DFT results

[PBE+rVV10L] wurtzite ZnO (P63mc), (10-10) surface, 5.6 Å film: valence band maximum below the vacuum level = 5.82 eV [measured: ionisation energy = 8 eV ((10-10) face)]
[AM05] B1 zirconium nitride: DOS within ~0.2 eV of EF = 0.334 states/eV per atom, Fermi velocity averaged over the Fermi surface = 10.19 10⁵ m/s
[DFT-PBE] InGaAl4N6 (P3m1), neutral nitrogen vacancy (V_N) (site 2 of 6), 36-atom cell (remark: doubtful): cell spin magnetic moment = 0.121 μ_B, largest atomic spin magnetic moment = 0.005 μ_B
[DFT-PBE] (0 0 1)-oriented dicobalt phosphide surface (Pnma), 9.8 Å film: DOS within ~0.2 eV of EF = 1.256 states/eV per atom
[DFT-PBE] titanium aluminide (C2/m), substitutional niobium impurity at the titanium site (Nb_Ti), 1 in 18 (remark: doubtful: it includes the strain energy of another functional's geometry): substitution energy E_sub = 0.35 eV
[PBE+D3(BJ)] Pt2SSe2Te (P3m1), substitutional phosphorus impurity at the sulfur site (P_S), 1 in 4: DOS within ~0.4 eV of EF = 0.278 states/eV per atom
[PBE+D3(BJ)] ZrSnS4 (C2/m), two-dimensional (2D) nanosheet, 2 layers: average distance from each atom to its closest neighbor = 2.555 angstrom, out-of-plane distance between the outermost atoms = 8.766 angstrom, average spacing between neighboring layers = 5.816 angstrom
[r2SCAN+rVV10] β-hafnium nitride iodide, substitutional yttrium impurity at the hafnium site (Y_Hf), 1 in 8: calculated maximum gap around the Fermi energy = 1.365 eV, calculated energy gap between occupied and unoccupied states = 0.000 eV
[vdW-DF-cx] CsSb2S4 (P-1), neutral antimony vacancy (V_Sb) (site 2 of 2), 28-atom cell, from the pure elements (remark: doubtful: it includes the strain energy of another functional's geometry): E_f = 3.11 eV
[MACE-MPA-0 (machine-learned potential)] YAl3P2N2 (Cm): G_VRH = 35.72 GPa, Young's modulus (Voigt–Reuss–Hill average) = 94.77 GPa, maximum phonon frequency at Γ (simulation cell) = 626.9 cm⁻¹, mixing energy relative to YAl3N4 and YAl3P4 in the Cm structure = 11.18 meV atom⁻¹, Poisson's ratio (Voigt–Reuss–Hill average) = 0.327, vL (polycrystal) = 6.577 km/s
[DFT-PBE] SrPbTiSnO6 (R3m): D_calc = 7.010 g/cc, average distance from each atom to its closest neighbor = 2.130 angstrom, a = 5.702 angstrom, c lattice constant = 14.07 angstrom, mean Pb–neighbor distance (3 nearest neighbors) = 2.664 angstrom, mean Sr–neighbor distance (3 nearest neighbors) = 2.791 angstrom
[revPBE] GaPSe4 (I-4), (100) surface, 12.0 Å film: conduction band minimum below the vacuum level = 4.09 eV
[DFT-PBEsol] AgCd (Pm-3m), neutral cadmium vacancy (V_Cd), 32-atom cell: DOS within ~0.4 eV of EF = 0.281 states/eV per atom
[optB88-vdW] (11-20)-oriented GaBP2 surface (P3m1), 5.2 Å film (remark: doubtful: the gap is so narrow that the bands may be crossed or inverted): calculated lowest direct band-gap energy E_dir = 0.413 eV
[DFT-r2SCAN] TaGeSi (Cm): DOS within ~0.4 eV of EF = 0.266 states/eV per atom
[DFT-r2SCAN] (0 0 1)-oriented B20 iron monosilicide surface, 4.4 Å film: largest atomic spin magnetic moment = 2.586 μ_B
[EAM (force field)] CoPt2Ni2 (Imm2) (remark: without LO-TO splitting): highest-frequency Γ mode without LO–TO splitting = 270 cm⁻¹
[DFT (LDA)] ZrPtP2F2 (Pm), two-dimensional (2D) nanosheet, 1 layer (remark: doubtful): electron work function = 5.03 eV
[PBE0@PBE] GeSi2 (C2/m), (001) surface, 10.0 Å film, hydrogen-capped: valence band maximum below the vacuum level = 5.63 eV
[DFT-r2SCAN] WTiSe2Te2 (P-6m2): DOS within ~0.4 eV of EF = 0.411 states/eV per atom
[optB88-vdW] HfSnO4, slab model of the (010) surface, about 7 Å thick ({100} on the underlying tetragonal axes), with Se for the outermost O: conduction band minimum below the vacuum level = 5.51 eV
[PET-OMAD-S (machine-learned potential)] YInGaAlN4 (Cm): bulk modulus B = 140 GPa
[DFT-PBEsol] IrCu4Al5 (P4/m), neutral copper vacancy (V_Cu), 30-atom cell: mean outward NN displacement Δr around the defect = -0.083 angstrom, maximum host-atom displacement = 0.106 angstrom
[DFT-PBEsol] (0 1 0)-oriented ordered W0.2Mo0.8C surface (Amm2), 14.5 Å film: average distance from each atom to its closest neighbor = 2.141 angstrom, extent of the slab's atomic coordinates along the surface normal = 12.84 angstrom, shortest interatomic distance = 2.021 angstrom